Ca3MnReO7 (#107)
functional: revPBE
remark: doubtful: it includes the strain energy of another functional's geometry
enthalpy of formation: -2.24 eV atom⁻¹

PdNiAg2 (Pmmm), spins ferromagnetic
functional: GGA-PBEsol
remark: doubtful: it includes the strain energy of another functional's geometry
enthalpy of formation: 0.16 eV atom⁻¹

Sn4S5Se3 (#8), Cm-ordered, unlike-pair fraction 54%
functional: LDA
enthalpy of formation: -0.43 eV atom⁻¹

Zr6TiGeO16 (#5)
functional: GGA-PBEsol
remark: doubtful: it includes the strain energy of another functional's geometry
enthalpy of formation: -3.33 eV atom⁻¹

Re2SSe2Te (#156)
functional: GGA-PBE
remark: doubtful: it includes the strain energy of another functional's geometry
enthalpy of formation: 0.00 eV atom⁻¹

ScTaO4 (scandium tantalate) (#65)
functional: LDA
enthalpy of formation: -3.49 eV atom⁻¹

Ga4As3Sb (#8)
functional: SCAN
remark: doubtful: it includes the strain energy of another functional's geometry
enthalpy of formation: -0.28 eV atom⁻¹

V5B2As (#140)
functional: GGA-PBE
enthalpy of formation: -0.70 eV atom⁻¹

LuScGaAlO6 (#8)
functional: GGA-PBE
enthalpy of formation: -2.92 eV atom⁻¹

PbSnS2 (#74)
functional: GGA-PBE
remark: doubtful: it includes the strain energy of another functional's geometry
enthalpy of formation: -0.47 eV atom⁻¹

cubic perovskite BiAlO3 (Pm-3m)
functional: GGA-PBEsol
enthalpy of formation: -2.15 eV atom⁻¹

LiCaBi (#216)
functional: LDA
enthalpy of formation: -0.77 eV atom⁻¹

ReVS4 (#187)
functional: PBE+D3(BJ)
enthalpy of formation: -0.71 eV atom⁻¹

PbAl2TiO6 (P-3m1)
functional: GGA-PBE
enthalpy of formation: -2.36 eV atom⁻¹

HfPdS4 (#10)
functional: rev-vdW-DF2
enthalpy of formation: -1.02 eV atom⁻¹

Hf2S2SeTe (#8)
functional: r²SCAN+D3(BJ)
enthalpy of formation: -1.56 eV atom⁻¹

Pb4SnSe5 (#139)
functional: GGA-PBE
enthalpy of formation: -0.56 eV atom⁻¹

PtAu (Imma)
functional: PET-OMAD-S (machine-learned potential)
enthalpy of formation: 0.06 eV atom⁻¹

Ag6ZnSi (#25)
functional: WC
enthalpy of formation: 0.04 eV atom⁻¹

NiSi (nickel monosilicide) (#194), NiAs-type starting geometry
functional: r²SCAN
remark: doubtful: it includes the strain energy of another functional's geometry
enthalpy of formation: -0.37 eV atom⁻¹
expt.: NiSi (Pnma): formation enthalpy -89.6 kJ/mol (298 K)

ScHfCo4 (#216)
functional: GGA-PBE
remark: doubtful: it includes the strain energy of another functional's geometry
enthalpy of formation: -0.33 eV atom⁻¹

NiPt (R-3m)
functional: PW91
remark: doubtful: it includes the strain energy of another functional's geometry
enthalpy of formation: -0.01 eV atom⁻¹
expt.: NiPt (P4/mmm): formation enthalpy -19 kJ/mol (298 K, calorimetry)

Fe6GeSi (#123)
functional: RPBE
remark: doubtful: it includes the strain energy of another functional's geometry
enthalpy of formation: -0.16 eV atom⁻¹

CaTiO3 (calcium titanate) (#160)
functional: AM05
enthalpy of formation: -3.31 eV atom⁻¹
expt.: CaTiO3 (Pnma): formation enthalpy -1660.6 kJ/mol, or -3.4422 eV/atom (298 K)